Calculated properties

| Crystal | Space group | System | Method | Remark | Bulk modulus [GPa] | measured |
|---|---|---|---|---|---|---|
| CsCl-type indium monotelluride | - | - | r²SCAN | - | 42 | bulk modulus = 90.2 GPa (8-coordinate, high-pressure phase) |
| YHfRu2 intermetallic | P4/mmm, #123 | - | PET-MAD-S 1.6 (machine-learned potential) | - | 142 | - |
| zinc silicon nitride | R3m, #160 | - | PBE+D3(BJ) | - | 180 | - |
| zinc-blende Si0.5Sn0.5 | - | - | GFN1-xTB (tight binding) | - | 64 | - |
| Ga4PAsSb2 | Ama2 | - | MACE-MPA-0 (machine-learned potential) | - | 56 | - |
| Ni3Pd intermetallic | P6_3/mmc, #194 | - | SevenNet-l3i5 (machine-learned potential) | - | 190 | - |
| Mg2Sb3AsO12 | Cmm2, #35 | - | MACE-MPA-0 (machine-learned potential) | - | 167 | - |
| lithium indium telluride | I-42d, #122 | constrained to the LiGaTe2 lattice | PBEsol | - | 40 | - |
| Hf3Zr2Se10 | P-3m1 | - | MACE-MPA-0+D3(BJ) (machine-learned potential) | - | 31 | - |
| TiMo3 intermetallic | Cmmm, #65 | - | PBEsol | - | 231 | - |
| ScAlO3 | R3c | - | SevenNet-l3i5+D3(BJ) (machine-learned potential) | - | 194 | ScAlO3 (orthorhombic perovskite, Pnma): bulk modulus = 232 GPa (298 K) |
| zirconium germanate | Pmc2_1, #26 | - | rigid-ion Morse (force field) | doubtful: it relaxed to a cell whose proportions differ from the given one's by over 8% | 183 | ZrGeO4 (I41/a): bulk modulus = 238 GPa (high-pressure angle-dispersive powder X-ray diffraction) |
| Al2SeS | R3m | - | PET-OMat-S+D3(BJ) (machine-learned potential) | - | 31 | - |
| NiAgIn4 intermetallic | I422, #97 | - | PBE | - | 66 | - |
| Sr6SnPbO2 | Fm-3m | on the lattice of Ca6SnPbO2 | SevenNet-0 (machine-learned potential) | - | 112 | - |
| barium tantalum osmium oxide (Ba2TaOsO6) | P4/mmm, #123 | - | MACE-MPA-0 (machine-learned potential) | - | 168 | - |
| manganese metagermanate | R3c, #161 | - | rigid-ion Morse (force field) | doubtful | 211 | - |
| RuNiSi4 | P4/mmm | - | SevenNet-0 (machine-learned potential) | - | 139 | - |
| palladium monosilicide | P2_13, #198 | - | PBE | - | 148 | - |
| barium selenide | Fm-3m, #225 | constrained to the BaS lattice | WC | - | 62 | unstrained BaSe (Fm-3m): bulk modulus = 43.4 GPa |
| thallium cadmium titanium telluride (Tl2CdTiTe4) | I-42m, #121 | - | PET-MAD-S 1.6 (machine-learned potential) | - | 23 | - |
| rubidium hydride | Fm-3m, #225 | constrained to the CsH lattice | PBE | - | 5 | RbH (Fm-3m): bulk modulus = 10 GPa (powder, high-pressure X-ray diffraction) |
| lutetium indium gallium oxide (LuIn2GaO6) | P-6m2, #187 | constrained to the ScIn2GaO6 lattice | PBE | - | 187 | - |
| Zn6STe5 | Cm, #8 | - | Stillinger-Weber (force field) | - | 67 | - |
| Li2CuTeS3I | Cm, #8 | - | PBE | - | 27 | - |
| AlCNi3 | Pm-3m, #221 | - | PBE | - | 202 | - |
| CsCl-type NiMn | - | - | MACE-MPA-0 (machine-learned potential) | - | 159 | - |
| In2GaSb2As | Imm2 | - | MACE-MPA-0 (machine-learned potential) | - | 46 | - |
| gallium(II) sulfide | R-3m, #166 | - | r²SCAN+D4 | - | 37 | GaS (P63/mmc): bulk modulus = 37 GPa |
| aluminum indium oxide (AlInO3) | R-3c, #167 | - | SevenNet-0 (machine-learned potential) | - | 172 | - |
| K2SbNbO6 | Fm-3m, #225 | - | MACE-MPA-0 (machine-learned potential) | - | 149 | - |
| indium lead silicide (In4PbSi) | R3m, #160 | - | MACE-MPA-0 (machine-learned potential) | - | 31 | - |